According to r²SCAN+U, Li11Co6O18 (Fdd2, No. 43) (remark: the magnetic order is undecided) has a largest atomic moment of 1.00 μB, a magnetisation of 0.12 T, a size of the spin polarisation at Fermi level of 95 % and a lead of parallel spins over the best other order of -3 meV per magnetic atom.
At the DFT-PBE level, MgMnNiGa (F-43m, No. 216) shows a volume of 14.2 Å³/atom.
At the r²SCAN+U level, Sr2Co2O5 (Amm2, No. 38) shows a volume of 13.2 Å³/atom. When Sr2Co2O5 (Ima2) is measured, the volume is 13.36 Å³/atom (diffraction).
At the DFT-r2SCAN level, Fe2Mo3N6 (Cm, No. 8) shows a formation energy of -0.25 eV/atom.
At the r²SCAN+rVV10 level, K2NiVCl6 (I4/m, No. 87) shows a volume of 22.4 Å³/atom.
According to DFT-r2SCAN, Ca2C2S (P4/nmm, No. 129) has a formation energy of -1.05 eV/atom.
At the r²SCAN+rVV10 level, Cs2LiAuS2 (Cccm) shows a density of 5.03 g/cm³, an energy above competing phases of 21 meV/atom and a cohesive energy of 3.34 eV/atom.
At the DFT-r2SCAN level, ScGa2 (Cmmm, No. 65) shows a density of 5.78 g/cm³, an energy above competing phases of 50 meV/atom, a cohesive energy of 3.81 eV/atom and a states at Fermi level of 0.39 per eV per atom.
At the DFT-r2SCAN level, RhPtGa2 (P2_1, No. 4) (remark: the crystal is unstable) shows an energy to give off solid Ga of 0.54 eV per atom.
According to r²SCAN+rVV10, Rb2HgNiCl6 (Fm-3m) has a largest atomic moment of 1.53 μB, a magnetisation of 0.00 T and a lead of parallel spins over the best other order of -68 meV per magnetic atom.
According to DFT-r2SCAN, Mn5FeIr4 (I4_1md, No. 109) has a formation energy of -0.35 eV/atom.
At the r²SCAN+U level, NiInF6 (P-1, No. 2) (remark: the magnetic order is undecided) shows a largest atomic moment of 0.94 μB, a magnetisation of 0.12 T and a lead of parallel spins over the best other order of 0.0 meV per magnetic atom.
According to DFT-r2SCAN, BaSmMn2O5 (P4/mmm) has a formation energy of -2.81 eV/atom.
At the DFT-r2SCAN level, Lu3ScO6 (R3, No. 146) shows a volume of 13.1 Å³/atom.
According to DFT-r2SCAN, chalcopyrite cadmium silicon arsenide (I-42d, No. 122) has a magnetic moment of 0.00 μB/atom.
At the DFT-r2SCAN level, HfIr2B2 (Cc, No. 9) shows a formation energy of -0.76 eV/atom.